crystal  symmetry  case  method  remark  calculated bandgap energy [eV]  experiment
SnSiO4  F-43m  on the lattice of TiSiO4  HSE06+D3(BJ)  -  5.63  -
BaPt3O6  Cmmm  -  DFT-PBEsol  -  0.00  -
argutite (GeO2)  -  -  hybrid DFT (HSE06)  -  3.11  band gap 4.68 eV (rutile)
LaScO3  P3m1  lattice fixed to that of LaYO3  DFT (LDA)  -  3.30  unstrained LaScO3 (Pnma): band gap 6.0 eV (onset of optical conductivity)
NaBiS2  Cmmm  -  HSE06@PBE  -  1.68  NaBiS2 (alloy, Fm-3m): band gap 1.4 eV (nanostructure, optical absorption)
CuO  P63/mmc  at a pressure of 4.5 GPa  PBEsol+D3(BJ)  -  0.00  -
Fe3Co3Pb2C2  Pmmm  -  optB86b-vdW  -  0.00  -
ordered CdSe0.5Te0.5  P3m1  -  HSE06@PBE  -  0.79  -
orthorhombic perovskite KNbO3  -  -  hybrid DFT (HSE06)  -  3.26  -
MgAuP  Pnma  -  DFT-PBE  -  0.00  -
Li3Te4SbO12  P1  -  DFT-PBE  -  2.42  -
CuAu-ordered CuInSe2  -  -  hybrid DFT (HSE06)  -  0.58  CuInSe2 (chalcopyrite, I-42d): band gap 1.02 eV (approximate)
Ba2SbI  P3m1  -  GW (G0W0 from PBE)  -  2.42  -
Cd5Hg2SeTe6  Imm2  (001) plane strained biaxially by +3%  DFT-PBE  doubtful: the gap is so narrow that the bands may be crossed or inverted  0.02  -
ordered RuGe0.25Si0.75  R3  (11-20) plane strained biaxially by +1.2%  r2SCAN0  doubtful: the step to a band edge, which was taken from another method's bands, may not hold here  1.38  -
CaTiNP  R3m  lattice fixed to that of CaHfNP  DFT (LDA)  -  0.00  -
Cu2O  Pn-3m  ε_[111] = -3%, uniaxial  GW (G0W0 from PBE)  doubtful: the result may have an error that comes from the set-up or the analysis  1.04  unstrained Cu2O (Pn-3m): band gap 2.1 eV (298 K)
ordered LiTa0.5Nb0.5O3  R-3  -  rSCAN  -  3.06  -
rhombohedral BaTiO3  R3m  -  hybrid DFT (HSE06)  -  3.96  BaTiO3 (P4mm): band gap 3.3 eV (n-type)
InGaN2  P3m1  -2% biaxial strain in the (0001) plane  DFT-PBEsol  -  0.27  In0.5Ga0.5N (alloy, wurtzite, P63mc): band gap 1.75 eV (film, 295 K, optical absorption)
GeSi2O6  C2  -  DFT-PBE  -  4.80  -
ordered Mg0.5Hg0.25Zn0.25O  P4/mmm  -  DFT (r2SCAN)  -  0.00  -
GaAl2PAs2  P3m1  -  GW (G0W0 from PBE)  -  1.83  -
Pb3Se2Te  P-3m1  +1.5% biaxial strain in the (0001) plane, other dimensions held  PW91  -  0.57  -